Calculated properties

DFT-PBEsol gives Al4GaBP6 [Cm, #8] a longitudinal sound velocity v_l (polycrystalline) of 7.624 km/s, a speed of sound (shear waves, polycrystal) of 4.292 km/s and a θ_D^el of 534.9 K.
DFT-r2SCAN predicts that PbCO2Cl [C2/m, #12] ((010)-plane biaxial strain: +2%, cell clamped out of plane) (remark: without LO-TO splitting) has a maximum zone-center phonon frequency (no LO-TO splitting) of 1651 cm-1.
DFT-r2SCAN gives Bi2AsN [P4/mmm] (on the lattice of Y2AsN) a DOS near E_F (about ±0.2 eV) of 0.220 states/eV per atom and a mean magnitude of the group velocity on the Fermi surface of 6.156 10⁵ m/s.
TPSS predicts that IrSrSi [P4/nmm, #129] has an average volume per atom of 24.0 Å³/atom.
DFT (LDA) gives RuOsCaO6 [P312, #149] a calculated direct gap E_g,dir of 0.248 eV.
rigid-ion Morse (force field) predicts that NiBaO2 [Cmcm, #63] (+2.4% shear, axes [001] and [010]) (remark: doubtful: it relaxed to a cell whose proportions differ from the given one's by over 8%; without LO-TO splitting) has a maximum zone-center phonon frequency (no LO-TO splitting) of 620 cm-1.
DFT-r2SCAN gives V2TaSn [Cmcm] (on the lattice of Ti2TaSn) an average nearest-neighbour interatomic distance of 2.693 Å and an average V-site bond length (12 nearest neighbors) of 2.942 Å.
DFT-HSE06 gives antifluorite Mg2C a calculated direct gap E_g,dir of 2.308 eV.
DFT-HSE06 gives PbSiP2 [I-42d] a calculated energy band gap of 0.32 eV.
WC gives GaCuYMg [F-43m, #216] a DOS near E_F (about ±0.2 eV) of 0.349 states/eV per atom and a mean magnitude of the group velocity on the Fermi surface of 7.346 10⁵ m/s.
DFT-r2SCAN predicts that TaLaBa2O6 [C2/m, #12] (-2% biaxial strain parallel to (001)) has a min. optical phonon freq. at Γ (imag. as negative) of 84.34 cm-1, a ⟨ε_∞⟩ of 4.337 and a directionally averaged long-wavelength refractive index of 2.083.
DFT-HSE06 predicts that AgGaSe2O8 [C2/m] (-3% biaxial strain in the (001) plane, other dimensions held) has a calculated direct gap E_g,dir of 3.441 eV.
DFT-r2SCAN predicts that LaLuNb2O8 [Cm] (+2% biaxial strain in the (001) plane) has a calculated energy band gap of 3.16 eV.
DFT-HSE06 predicts that HgPtTi [P4/nmm, #129] (in the unit cell of TiPtAu) has a min. optical phonon freq. at Γ (imag. as negative) of 48.99 cm-1.
PET-OMat-S (machine-learned potential) predicts that Ga2AlBAs4 [P3m1] has a single-crystal elastic constant C44 of 38.01 GPa, a Poisson's ratio from the Hill-averaged bulk and shear moduli of 0.247, an empirical Vickers hardness estimate of 6.505 GPa, a longitudinal sound velocity v_l (polycrystalline) of 5.249 km/s, a speed of sound (shear waves, polycrystal) of 3.041 km/s and a θ_D^el of 362.8 K.
DFT-r2SCAN predicts that GaRuSc [Cmcm, #63] has a density ρ of 7.140 g cm⁻³, an average nearest-neighbour interatomic distance of 2.578 Å, a cell length a of 4.326 Å, a lattice parameter b of 10.46 Å, a lattice parameter c of 4.436 Å and an average Sc-site bond length (14 nearest neighbors) of 3.010 Å.
DFT-r2SCAN gives VLi3O4 [P-43m, #215] a κ_l,avg (300 K) of 17.84 W/(m·K) and an isotropic average of the lattice thermal conductivity tensor at 300 K in the absence of isotopic disorder of 18.08 W/(m·K).
MACE-MPA-0 (machine-learned potential) predicts that TeO3 [R-3c, #167] has an average volume per atom of 12.2 Å³/atom. Measurements on it find a volume of 11.35 Å³/atom (diffraction).
DFT (LDA) gives Pt2Y2Te [P-6m2, #187] an average volume per atom of 24.4 Å³/atom.
r²SCAN+SOC gives RbNa2PS4 [I-42m, #121] a harmonic mean of the directional hole effective masses of 1.669 m_e.
DFT-HSE06 gives MgZn3Se4 [P-4m2] (on the lattice of MgZn3S4) a calculated energy band gap of 3.34 eV.
PET-MAD-S 1.6 (machine-learned potential) gives AlRu3Sc2 [Cmmm, #65] a min. optical phonon freq. at Γ (imag. as negative) of 107.0 cm-1.
DFT-r2SCAN gives Cr4MnCoSe8 [F-43m, #216] (remark: not the ground state) a largest atomic spin magnetic moment of 4.343 μ_B.
DFT-PBEsol predicts that V8Ir [I4/mmm] has a bulk elastic modulus of 224 GPa.